DFT results

- Zr3Sn [Pm-3m]: HSE V/N 22.2 A^3/atom [experimental value: Zr3Sn (Pm-3n): volume 22.31 Å³/atom (diffraction)]
- FePb$_{2}$ [I4/mcm, tetragonal]: DFT-LDA V/N 20.3 A^3/atom
- Cs2Rb2BeAs2 [R-3m]: WC V/N 39.7 A^3/atom
- Ga$_{2}$AlP$_{2}$As [I$\bar{4}$m2, tetragonal], (001) plane strained biaxially by -0.75%: PET-OMAD-S (machine-learned potential) V/N 20.9 A^3/atom
- Cd$_{6}$Zn$_{2}$Se$_{5}$Te$_{3}$ [P3m1, trigonal]: r2SCAN0 V/N 29.3 A^3/atom
- Mg$_{5}$TiSn$_{2}$ [C222, orthorhombic]: r²SCAN V/N 21.2 A^3/atom
- BaAg$_{2}$InSn [I$\bar{4}$m2, tetragonal]: GGA-PBEsol V/N 26.0 A^3/atom
- α-lithium oxide: GGA-PBEsol V/N 8.0 A^3/atom [experimental value: volume 8.22 Å³/atom (diffraction)]
- TaGeSi [P4/mmm]: LAK V/N 15.6 A^3/atom
- Na2SrPbBr6 [R3]: GGA-PBEsol V/N 32.9 A^3/atom
- PtMn [P4/mmm, tetragonal], (110) plane strained biaxially by +0.75%: optB88-vdW V/N 14.7 A^3/atom [experimental value: unstrained PtMn (P4/mmm): volume 14.66 Å³/atom (diffraction)]
- RbKAuAs [Ama2, orthorhombic]: MACE-MPA-0 (machine-learned potential) V/N 32.4 A^3/atom
- HfTi2Al4 [I4/mmm]: r2SCAN+SOC V/N 16.9 A^3/atom
- Hg$_{5}$S$_{4}$Te [I$\bar{4}$, tetragonal]: PET-OMat-S+D3(BJ) (machine-learned potential) V/N 27.6 A^3/atom
- yttrium fluoroselenide (YSeF) [P4/nmm, tetragonal]: r2SCAN+D3(BJ) V/N 17.5 A^3/atom [experimental value: YSeF (Pnma): volume 21.28 Å³/atom (diffraction)]
- Ac$_{4}$N$_{2}$SeO$_{2}$ [C2/m, monoclinic]: GGA-PBEsol V/N 24.1 A^3/atom
- CaScS2 [R-3m]: rev-vdW-DF2 V/N 19.7 A^3/atom
- Mg$_{2}$Ta$_{2}$O$_{7}$ [Fd$\bar{3}$m, cubic]: r²SCAN V/N 12.0 A^3/atom
- HfMoSi2C4 [P3m1], -2% biaxial strain in the (0001) plane: r2SCAN+SOC V/N 12.0 A^3/atom
- Ti$_{2}$TaGe$_{3}$ [P2/m, monoclinic]: optB88-vdW V/N 16.6 A^3/atom
- InGa$_{6}$P$_{7}$ [Imm2, orthorhombic], (001) plane strained biaxially by +1.6%: r²SCAN V/N 21.3 A^3/atom
- BaCa2Zn2 [Cmmm]: HSE V/N 34.9 A^3/atom
- Fe2Pd3Ag [P4/mmm]: r²SCAN V/N 14.5 A^3/atom
- L10 CoPt [P4/mmm], +1.2% uniaxial strain along [110]: r²SCAN V/N 13.4 A^3/atom [experimental value: unstrained CoPt (P4/mmm): volume 13.34 Å³/atom (diffraction)]